DFT results

V2Mo2Ge3Si5 [Amm2] | MACE-MPA-0 (machine-learned potential) | lowest zone-centre optic mode frequency (negative when imaginary) 105.5 cm-1
Nb₃CN₂ [#12] | PBEsol | V/N 10.7 Å³/atom
W₃Ni [#221] | EAM (force field) | arithmetic mean of the Voigt and Reuss shear moduli 44.98 GPa | E_VRH 123.0 GPa | C11 177.0 GPa | C12 143.5 GPa | C44 84.83 GPa | ν_VRH 0.367
Th2S3-type dititanium trioxide, +2% biaxial strain parallel to (001) | SevenNet-0 (machine-learned potential) | V/N 9.3 Å³/atom; vs expt.: unstrained Ti2O3 (R-3c): volume = 10.44 Å³/atom (diffraction)
Cr₄Sn₂O₉F₂ [#12] | PBE+U | ΔEf -1.99 eV per atom
CoZnO₂ [#156], without spin polarization | PBE | V/N 11.4 Å³/atom
La₃Ta₂N₃O₄ [#119] | MACE-MPA-0 (machine-learned potential) | ΔEf -2.43 eV per atom
PbRu₂SnO₆ [#123], pressure: 8 GPa | LDA | N(E) within ~0.2 eV of EF 0.913 states/eV per atom
GeSi₂N₄ [#74], -0.8% biaxial strain parallel to (001) | PBEsol | unit-cell edge length a 5.539 Å | lattice parameter b 5.559 Å | c 7.962 Å | ρ_calc 5.007 g/cm³ | average nearest-neighbor distance 1.821 Å | minimum first-shell coordination distance d_min of Ge 1.946 Å
Fe5Co4Ni [Cmmm], +2.4% biaxial strain in the (001) plane | PET-OMat-S (machine-learned potential) | strain energy 3.190 meV per atom | average in-plane stress (tensile positive) 1.959 GPa
boron monoarsenide [#225] | LDA (remark: doubtful: it includes the strain energy of another functional's geometry) | energy difference ΔE with respect to the zincblende phase 870.6 meV per atom
B20 cobalt monosilicide [#198] | PBE | unit-cell edge length a 4.429 Å | ρ_calc 6.651 g/cm³ | average nearest-neighbor distance 2.316 Å | minimum nearest-neighbour distance for Co 2.316 Å; vs expt.: a = 4.442 Å (cubic B20, 300 K, powder x-ray diffraction), density = 6.56 g/cm³ (300 K)